Calculated properties

Q: What does SevenNet-l3i5 (machine-learned potential) give for CoNiCuAl (space group No. 119)?
A: The Hill shear modulus is 63.53 GPa, the Hill-averaged Young's modulus is 172.0 GPa, the C11 is 241.3 GPa, the C12 is 182.6 GPa, the C13 is 173.5 GPa and the C33 is 224.0 GPa.

Q: What does DFT (PBEsol) give for ordered W0.75Mo0.25O3 (space group No. 107)?
A: The lattice constant a is 7.524 Å, the unit cell dimension c is 7.877 Å, the crystal density is 6.252 g/cc and the mean distance to the closest neighbouring atom is 1.826 Å.

Q: What does r2SCAN meta-GGA give for TaSTe (space group No. 187) (remark: doubtful: it includes the strain energy of another functional's geometry)?
A: The formation enthalpy is -0.70 eV atom⁻¹.

Q: What does PBE+D3(BJ) give for copper(II) selenide (space group No. 129) (ε_[110] = -0.8%, uniaxial)?
A: The density of states within about 0.2 eV of the Fermi energy is 0.676 states/eV per atom, the average electron speed at the Fermi level is 4.731 10⁵ m/s, the strain energy Es is 0.255 meV/atom and the uniaxial stress (tension positive) is -0.498 GPa.

Q: What does DFT (PBEsol) give for ordered Si0.5Ge0.5 (space group No. 156)?
A: The Debye temperature from elastic constants is 447.5 K.

Q: What does r2SCAN meta-GGA give for HfSiO4 (space group Fmmm) (-0.8% uniaxial strain along [010])?
A: The strain energy Es is 0.344 meV/atom and the uniaxial stress (tension positive) is -0.440 GPa.

Q: What does CHGNet 0.3.0 (machine-learned potential) give for SiTi (space group No. 119)?
A: The atomic volume is 16.2 Å3/atom.

Task: estimate the GFN1-xTB (tight binding) result for TaSi3Ge4 (space group P-4m2) (remark: without LO-TO splitting).
Answer: ω_max(Γ) 346 cm-1

Task: estimate the DFT (PBE) result for WPtS2Te2 (space group No. 8).
Answer: calculated band gap Eg 0.00 eV

Q: What does DFT (PBE) give for sodium chloride (space group No. 194) (remark: without LO-TO splitting)?
A: The ω_max(Γ) is 182 cm-1.
As measured, NaCl (Fm-3m) has a highest zone-centre phonon of 164 cm⁻¹ (film, far-infrared transmission).

Task: estimate the r2SCAN meta-GGA result for zinc-blende hafnium carbide (space group No. 216) (remark: doubtful: it includes the strain energy of another functional's geometry).
Answer: energy relative to the rock-salt phase 637.1 meV/atom

Q: What does DFT (PBEsol) give for a 2D sheet of CrFeBr6?
A: The valence band maximum below the vacuum level is 6.36 eV.

Task: estimate the r2SCAN meta-GGA result for GaH2F (space group No. 123).
Answer: density of states within about 0.2 eV of the Fermi energy 0.051 states/eV per atom

Q: What does PET-MAD-S 1.6 (machine-learned potential) give for Cd2SSe (space group P3m1) (+0.5% uniaxial strain along [11-20])?
A: The strain energy Es is 0.077 meV/atom and the uniaxial stress (tension positive) is 0.211 GPa.

Q: What does DFT (PBEsol) give for BaPtBi (space group No. 187) (2 GPa)?
A: The density of states within about 0.2 eV of the Fermi energy is 0.641 states/eV per atom and the average electron speed at the Fermi level is 4.138 10⁵ m/s.

Task: estimate the LDA+U result for manganese metasilicate (space group No. 148).
Answer: total magnetic moment per atom 0.00 μB per atom

Task: estimate the PET-OMAD-S (machine-learned potential) result for PbSiGe2 (space group No. 160).
Answer: bulk modulus 53 GPa

Task: estimate the DFT (PBE) result for CaCu2O2 (space group I41/amd) (+1.6% uniaxial strain along [110]).
Answer: strain energy Es 0.235 meV/atom

Task: estimate the MS2 result for ordered W0.25Mo0.75STe (space group No. 6) (remark: doubtful).
Answer: CBM effective mass 0.62 m₀

Task: estimate the DFT (PBE) result for ordered In0.75Ga0.25N (space group No. 12) (biaxial ε∥ = -1.6%, (001) plane) (remark: doubtful).
Answer: CBM effective mass 0.10 m₀

Q: What does LAK give for Cs2AuInCl6 (space group No. 31)?
A: The calculated band gap Eg is 1.38 eV.

Q: What does WC give for MgZn5O6 (space group No. 164) (-3% [11-20] uniaxial strain, lateral dimensions fixed)?
A: The direction-averaged hole mass mh (harmonic mean) is 1.049 m₀, the strain energy Es is 9.290 meV/atom and the uniaxial stress (tension positive) is -10.79 GPa.

Task: estimate the DFT-LDA result for bromellite (beryllium oxide) (+1.6% [0001] uniaxial strain, lateral dimensions fixed).
Answer: calculated band gap Eg 7.38 eV
As measured, unstrained BeO (P63mc) has a band gap of 10.6 eV.

Task: estimate the PET-OMat-S (machine-learned potential) result for YCo5 (space group No. 191) (biaxially strained by +2.25% in the (0001) plane, cell otherwise fixed).
Answer: strain energy Es 11.48 meV/atom and mean in-plane normal stress in the tension-positive convention 5.695 GPa